Calculated properties

Co<sub>3</sub>GeIrSi<sub>3</sub> in R3, no. 146
functional: DFT-PBE
remark: doubtful: it includes the strain energy of another functional's geometry
formation energy: -0.45 eV per atom

α-alumina
functional: DFT-PBE
cell volume per atom: 8.8 Å³ per atom
measured: volume = 8.47 Å³/atom (diffraction)

CrCsCuF<sub>6</sub> in C2/c, no. 15
functional: PBE+U
cell volume per atom: 16.2 Å³ per atom

selenium in P3<sub>2</sub>21, no. 154, under 4.5 GPa pressure
functional: DFT-PBEsol
density: 6.118 g/cm³
mean distance to the closest neighbouring atom: 2.467 Å
shortest Se nearest-neighbor distance: 2.467 Å
measured: Se (phase not stated) at ambient pressure: density = 4800 kg/m³ (at STP)

GeO<sub>8</sub>Sn<sub>2</sub>Ta in Pmm2, no. 25
functional: DFT-PBEsol
remark: doubtful: the average over energy may be far from the value at the Fermi level itself, and can even change the other way
mean density of states in a window of roughly ±0.4 eV centred on E<sub>F</sub>: 0.167 states/eV per atom

AlAs<sub>3</sub>In<sub>2</sub> in Pm, no. 6, uniaxial strain ε = +2.4% along [100]
functional: DFT-r2SCAN
maximum distance from In to its first-shell neighbors: 2.679 Å
average strain perpendicular to the loading direction: -0.610 %

CdNiTe<sub>4</sub>Ti, nanosheet
functional: DFT-r2SCAN
mean density of states in a window of roughly ±0.2 eV centred on E<sub>F</sub>: 0.673 states/eV per atom
spin polarisation near the Fermi level: 18.75 %
maximum site-projected spin moment: 0.927 μB

HfPtSe4 in P2/m, +0.8% biaxial strain in the (100) plane
functional: DFT-PBEsol
remark: doubtful: the gap is so narrow that the bands may be crossed or inverted
calculated band-gap energy: 0.02 eV

monoclinic hafnium oxide in P2<sub>1</sub>/c, no. 14
functional: DFT-PBEsol
cell volume per atom: 11.3 Å³ per atom
measured: volume = 11.53 Å³/atom (diffraction)

tetragonal La4310, uniaxial strain ε = +1.5% along [001]
functional: DFT-PBEsol
mean density of states in a window of roughly ±0.4 eV centred on E<sub>F</sub>: 0.236 states/eV per atom
total energy per atom referenced to zero strain: 1.606 meV atom⁻¹
stress along the uniaxial loading direction (positive for tension): 2.895 GPa

iron chromium sulfide in Fd-3m, no. 227, uniaxial strain ε = +1.2% along [110]
functional: DFT-PBEsol
magnetization M: 0.29 μB/atom
measured: FeCr2S4 (Fd-3m): net moment = 0.269 μB/atom (at 4.2 K, by magnetometry, on a single crystal)

MoN<sub>2</sub>Zr in P-6m2, no. 187
functional: DFT-PBEsol
mean density of states in a window of roughly ±0.2 eV centred on E<sub>F</sub>: 0.262 states/eV per atom
mean Fermi velocity ⟨v<sub>F</sub>⟩: 2.371 10⁵ m/s

As<sub>3</sub>GaIn<sub>2</sub> in Cc, no. 9
functional: PBEsol+D3(BJ)
configurational energy (Imm2 ordering taken as zero): -2.592 meV atom⁻¹

In4PAs2Sb in Cm, -0.75% biaxial strain in the (001) plane
functional: DFT-PBEsol
maximum distance from Sb to its first-shell neighbors: 2.785 Å
relative change in the (001) interplanar spacing: 0.705 %

Ru4GeSi3 in R3
functional: HSE06@PBE
remark: doubtful: the step to a band edge, which was taken from another method's bands, may not hold here
calculated direct band gap: 0.414 eV

Cu2O in Pn-3m
functional: PBE0
calculated band-gap energy: 2.84 eV
measured: band gap = 2.1 eV (298 K)

TiNbCuAl5 in P4/mmm
functional: PET-MAD-S 1.6 (machine-learned potential)
Hill-averaged shear modulus G<sub>H</sub>: 86.34 GPa
modulus of elasticity (Hill average): 207.2 GPa
elastic stiffness coefficient c<sub>11</sub>: 201.7 GPa
elastic stiffness coefficient c<sub>12</sub>: 97.41 GPa
elastic stiffness coefficient c<sub>13</sub>: 57.08 GPa
elastic stiffness coefficient c<sub>33</sub>: 210.6 GPa

BaHfO<sub>6</sub>SnSr in P4/n, no. 85
functional: DFT-r2SCAN
formation energy: -3.14 eV per atom

CuRuTaTi in P4mm, no. 99
functional: PET-OMat-S (machine-learned potential)
formation energy: -0.26 eV per atom

ruthenium, (0001) biaxial strain, ε<sub>∥</sub> = +1%, ε<sub>⊥</sub> = 0
functional: DFT-PBEsol
mean distance to the closest neighbouring atom: 2.640 Å
minimum distance from Ru to its nearest neighbors: 2.640 Å
maximum distance from Ru to its first-shell neighbors: 2.715 Å

Br<sub>6</sub>CsPb<sub>2</sub>Rb in P4/mmm, no. 123
functional: PBE+D3(BJ)
reciprocal of the direction-averaged inverse hole effective mass: 0.141 m₀

CInY<sub>3</sub> in Pm-3m, no. 221, biaxial ε<sub>∥</sub> = -2.4%, (110) plane
functional: DFT-PBEsol
total energy per atom referenced to zero strain: 17.26 meV atom⁻¹
average in-plane stress (tensile positive): -4.905 GPa

As<sub>4</sub>Ga<sub>3</sub>In<sub>2</sub>P in R3m, no. 160, under 6 GPa pressure
functional: DFT-PBEsol
cell volume per atom: 22.5 Å³ per atom

NbS<sub>2</sub>Se<sub>2</sub>W, nanosheet, strained -0.75% along both in-plane axes
functional: DFT-PBE
electron work function: 5.57 eV